DFT results

GGA-PBE run on thortveitite-type dimanganese diphosphate finished: atomic volume = 11.8 Å^3/atom; vs expt.: volume = 11.45 Å³/atom (diffraction)